Computed values

r²SCAN predicts that rhombohedral LuZrO3F [R-3m, no. 166] has a V/N of 11.7 Å³/atom.
r2SCAN+U predicts that triclinic VSbF8 [P-1, no. 2] has a V/N of 14.8 Å³/atom.
r2SCAN+U predicts that monoclinic V3O4 (vanadium oxide) [C2/c, no. 15] has a V/N of 10.9 Å³/atom.
r2SCAN+U predicts that Sr3NiO4 [C2/m] (no spin) has a V/N of 14.9 Å³/atom.
r²SCAN gives rhombohedral CaScCF [R-3m, no. 166] a V/N of 17.2 Å³/atom.
r2SCAN+rVV10 predicts that orthorhombic CdBeSe2 (cadmium beryllium selenide) [Pna21, no. 33] has a V/N of 21.9 Å³/atom.
r²SCAN predicts that trigonal Au2RuMoO6 (gold ruthenium molybdenum oxide) [P3, no. 143] has a V/N of 13.4 Å³/atom.
HSE06 predicts that orthorhombic Li2FeP4O12 [Pnma, no. 62] has a V/N of 11.9 Å³/atom.
PBEsol gives hexagonal Ti2In intermetallic [P63/mmc, no. 194] a V/N of 17.9 Å³/atom.
r²SCAN predicts that orthorhombic BaGeO2 [Pbcm, no. 57] has a V/N of 18.8 Å³/atom.
r²SCAN gives hexagonal Co4SbTe3 [P63/mmc, no. 194] a V/N of 18.5 Å³/atom.
r2SCAN+rVV10 gives Sc2SiSe5 [Imm2] a V/N of 24.0 Å³/atom.
r²SCAN predicts that Zn3InN3 [P42/nmc] has a V/N of 12.8 Å³/atom.
r²SCAN gives triclinic ZnGeSiO5 [P1, no. 1] a V/N of 11.4 Å³/atom.
r²SCAN predicts that monoclinic SrB2TeO6 [P21/c, no. 14] (non-spin-polarized) has a V/N of 13.2 Å³/atom.
r²SCAN predicts that rhombohedral CsLiMgH4 (cesium lithium magnesium hydride) [R3m, no. 160] has a V/N of 14.4 Å³/atom.
r2SCAN+U gives orthorhombic Fe3O4 (iron oxide) [Imma, no. 74] a V/N of 10.9 Å³/atom. In the lab, Fe3O4 (Fd-3m) shows a volume of 10.57 Å³/atom (diffraction).
r²SCAN gives orthorhombic SrZrO3 (strontium zirconium oxide) [Imma, no. 74] a V/N of 13.9 Å³/atom. In the lab, SrZrO3 (Pnma) shows a volume of 13.79 Å³/atom (diffraction).
HSE06+D3 predicts that trigonal Bi2ZnFeTe5 (bismuth zinc iron telluride) [P-3m1, no. 164] has a V/N of 29.0 Å³/atom.
r2SCAN+rVV10 predicts that triclinic Zn3O2Te [P1, no. 1] has a V/N of 17.1 Å³/atom.
r2SCAN+U predicts that trigonal Fe2(P2O7)Cl2 [P-3, no. 147] has a V/N of 22.2 Å³/atom.
r²SCAN predicts that Cr5B2 [Pmmn] has a V/N of 10.2 Å³/atom.
r²SCAN predicts that orthorhombic MnFeB4 (manganese iron boride) [Cmmm, no. 65] has a V/N of 8.3 Å³/atom.
HSE06 predicts that monoclinic Na15Zr8O24F [Cm, no. 8] has a V/N of 12.7 Å³/atom.
r²SCAN predicts that orthorhombic Zr2SiN4 [Pmna, no. 53] has a V/N of 12.3 Å³/atom.
r²SCAN gives LiTl3Lu2Cd3Zn3Mn2S13 [P3m1] a V/N of 23.0 Å³/atom.
r²SCAN predicts that tetragonal Mn2PtAl intermetallic [I-4m2, no. 119] has a V/N of 14.3 Å³/atom.
r²SCAN predicts that monoclinic Ru3O4 (ruthenium oxide) [C2/m, no. 12] has a V/N of 10.8 Å³/atom.
r²SCAN gives hexagonal ZrRe6B3 (zirconium rhenium boride) [P63mc, no. 186] a V/N of 12.5 Å³/atom.
r²SCAN gives orthorhombic Ba2GaSe3 (barium gallium selenide) [Pma2, no. 28] a V/N of 35.9 Å³/atom.
r2SCAN+U predicts that rhombohedral K2Fe8O13 (potassium iron oxide) [R-3m, no. 166] has a V/N of 12.7 Å³/atom.
r2SCAN+rVV10 gives BiGaO2(CO3) [Pnma] a V/N of 11.4 Å³/atom.